First-principles data

| formula | space group | case | functional | remark | result | expt. |
|---|---|---|---|---|---|---|
| alpha-tin | - | (110) face, 14.1 Å film, hydrogen-capped | DFT (r2SCAN) | - | ionization potential 4.6 eV | - |
| monoclinic zirconium dioxide | - | substitutional niobium on the zirconium site, 25% Nb | DFT (PBE) | - | net spin moment of the cell 1 μB | - |
| rhombohedral TiHfCN | R3m | (11-20) face, 9.4 Å film | DFT (PBE) | - | density of states within about 0.2 eV of the Fermi level 0.395 states/eV per atom | - |
| trigonal copper indium oxide (CuInO<sub>2</sub>) | P3m1 | (11-20) face, 3.5 Å film | DFT (PBE) | - | mean distance to the nearest neighbour 1.961 Å; distance between the film's outermost nuclei 2.214 Å; shortest distance between two atoms 1.886 Å | - |
| trigonal cadmium zinc oxide CdZn<sub>2</sub>O<sub>3</sub> | P3m1 | neutral oxygen monovacancy (site 4 of 6), 36-atom cell, from the pure elements | revPBE | doubtful: it includes the strain energy of another functional's geometry | defect formation energy 3.1 eV | - |
| tetragonal LaVO4 | I41/amd | - | DFT (PBEsol) | - | volume 15 Å³ per atom | LaVO4 (P21/c): volume 13.91 Å³/atom (diffraction) |
| cubic aluminum gallium phosphide Al<sub>3</sub>GaP<sub>4</sub> | P-43m | - | PBEsol+D3 | doubtful: it includes the strain energy of another functional's geometry | energy of mixing from AlP and GaP in the F-43m structure 3.173 meV/atom | - |
| hcp Co | P63/mmc | (10-10) surface, 8.6 Å film | MEAM (force field) | - | surface energy 2.1 J/m² | Co (β (HCP), P63/mmc): mean surface energy 2.1 J/m² |
| hexagonal barium platinum gold arsenide Ba<sub>2</sub>PtAuAs<sub>2</sub> | P-6m2 | neutral gold monovacancy, 24-atom cell, from the pure elements | PW91 | doubtful: it includes the strain energy of another functional's geometry | defect formation energy 1.0 eV | - |
| fluorite-type PtGa<sub>2</sub> | - | - | WC | doubtful | density of states within about 0.4 eV of the Fermi level 0.446 states/eV per atom | - |
| ScInO3 | R3c | - | DFT (PBEsol) | - | elastic constant C33 230.7 GPa; elastic constant C44 71.37 GPa; Poisson's ratio (Hill average) 0.323; longitudinal speed of sound in a polycrystal 6.891 km/s; transverse speed of sound in a polycrystal 3.524 km/s; elastic Debye temperature 512.0 K | - |
| tetragonal cadmium magnesium zinc telluride Cd<sub>4</sub>Mg<sub>3</sub>ZnTe<sub>8</sub> | I-4m2 | - | DFT (r2SCAN) | doubtful: it includes the strain energy of another functional's geometry | energy of formation -0.7 eV per atom | - |
| monoclinic W<sub>2</sub>Mo<sub>2</sub>S<sub>5</sub>Se<sub>3</sub> | Cm | free-standing 2D crystal, 1 layer | PBE+D3(BJ) | - | mean distance to the nearest neighbour 2.434 Å; height between the outermost atoms 3.492 Å; lattice constant a 3.205 Å; lattice constant b 11.08 Å | - |
| α-cristobalite silicon dioxide | - | (001) face, 8.9 Å film | HSE06@PBE | - | calculated band gap 5.4 eV | bulk SiO2 (amorphous, fused silica): band gap 9.0 eV (298 K) |
| nickel disilicide (NiSi<sub>2</sub>) | - | (111)-oriented film, about 9 Å thick, with W for the outermost Si | DFT-LDA | - | density of states within about 0.2 eV of the Fermi level 1.008 states/eV per atom; largest spin moment on one atom 0.000 μB | - |
| monoclinic magnesium zinc oxide MgZn<sub>5</sub>O<sub>6</sub> | C2 | (100) face, 14.5 Å film | DFT (PBEsol) | - | ionization potential 6.1 eV | - |
| BiSbTe3 | R3m | sheet, 1 layer | r2SCAN+rVV10 | doubtful: it includes the strain energy of another functional's geometry | energy of formation -0.1 eV per atom | - |
| CuPt-ordered Ga<sub>2</sub>PAs | - | substitutional sulfur on the phosphorus site, 14.3% S | DFT (PBE) | - | lattice constant a 4.001 Å; lattice constant c 19.54 Å; mean distance from the doped site to its 4 nearest neighbours 2.508 Å; change in volume per atom 1.417 % | - |
| rock salt sodium hydride | - | - | HSE06@PBE | - | calculated band gap 4.8 eV | - |
| orthorhombic intermetallic Zr<sub>2</sub>CoNiIn | Cmmm | - | DFT (PBEsol) | - | energy of formation -0.5 eV per atom | - |
| manganese monoboride (MnB) | - | (001)-oriented film, about 8 Å thick | DFT (PBE) | - | net moment 0.8 μB per atom | - |
| hexagonal tantalum molybdenum tin selenide TaMo<sub>2</sub>SnSe<sub>8</sub> | P-6m2 | - | PBE+D3(BJ) | - | density of states within about 0.4 eV of the Fermi level 0.371 states/eV per atom | - |
| GaSc5N6 | P-6m2 | neutral Sc vacancy (site 3 of 3), 36-atom cell | DFT (r2SCAN) | doubtful: the moment doesn't fit the electron count, so bands are partly filled on this k-mesh | calculated widest gap near the Fermi level 1.509 eV; calculated gap between filled and empty levels 0.000 eV | - |
| orthorhombic sodium aluminum phosphide Na<sub>3</sub>AlP<sub>2</sub> | Ibam | substitutional tellurium on the phosphorus site, 12.5% Te | DFT (r2SCAN) | - | lattice constant a 6.844 Å; lattice constant b 13.39 Å; lattice constant c 6.106 Å; mean distance from the doped site to its 2 nearest neighbours 2.840 Å; change in volume per atom 5.244 % | - |
| wurtzite GaAs | P63mc | (10-10) surface, 13.8 Å film | Tersoff (force field) | - | surface energy 0.8 J/m² | GaAs (zinc-blende, F-43m): surface energy 0.86 J/m² ((110) face) |
| orthorhombic W<sub>2</sub>GeSi<sub>3</sub> | Amm2 | neutral germanium-on-silicon antisite (next to 3 Ge, 2 Si and 5 W), 36-atom cell | DFT (PBE) | - | density of states within about 0.4 eV of the Fermi level 0.179 states/eV per atom | - |
| rhombohedral scandium aluminum oxide ScAl<sub>3</sub>O<sub>6</sub> | R3 | substitutional fluorine on the oxygen site (site 1 of 2), 1 in 24 | DFT (PBE) | doubtful: it includes the strain energy of another functional's geometry | substitution energy 2.5 eV | - |
| orthorhombic MnCrAl<sub>2</sub>O<sub>4</sub>Cl<sub>4</sub> | Fmm2 | free-standing 2D crystal, 1 layer | hybrid DFT (HSE06) | doubtful | electron affinity 6.0 eV | - |
| aluminum gallium selenide Al<sub>5</sub>GaSe<sub>6</sub> | - | free-standing 2D crystal | LAK | doubtful | ionization potential 6.1 eV | - |
| trigonal Zn<sub>3</sub>SSe<sub>2</sub> | P3m1 | neutral zinc monovacancy (next to 1 S and 3 Se), 24-atom cell | DFT (PBE) | doubtful: the moment doesn't fit the electron count, so bands are partly filled on this k-mesh | net spin moment of the cell 0.595 μB; largest spin moment on one atom 0.080 μB | - |
| monoclinic Mg<sub>2</sub>Si<sub>2</sub>AsP<sub>3</sub> | C2 | - | DFT (PBEsol) | doubtful | static permittivity 12 | - |
| tetragonal intermetallic PtAu | P4/mmm | (101) face, 3.7 Å film | DFT (PBEsol) | - | surface energy 1.6 J/m² | - |